At the DFT-PBE level, CaLi in Pm-3m shows a B0 of 17 GPa.

At the DFT-r2SCAN level, hexagonal W₂MoC₃ (tungsten molybdenum carbide) in P6̄m2 shows a B0 of 390 GPa.

According to DFT-PBEsol, rhombohedral Lu₂HfB₆ (lutetium hafnium boride) in R3̄m has a B0 of 213 GPa.

At the DFT-PBEsol level, tetragonal intermetallic Ta₂RuCu in P4mm shows a B0 of 236 GPa.

According to EAM (force field), tetragonal intermetallic TiW₂ in I4/mmm has a B0 of 221 GPa.

At the PET-OMAD-S (machine-learned potential) level, zinc-blende ZnTe (at a pressure of 3 GPa) shows a B0 of 63 GPa. In the lab, ZnTe (F-43m) at ambient pressure shows a bulk modulus of 51 GPa.

At the DFT-PBEsol level, tetragonal intermetallic TiRhAl₂ in P4/mmm shows a B0 of 157 GPa.

At the DFT-PBEsol level, Li in Im-3m shows a B0 of 13 GPa. In experiments on it, the bulk modulus is 12.13 GPa (cubic, 298 K).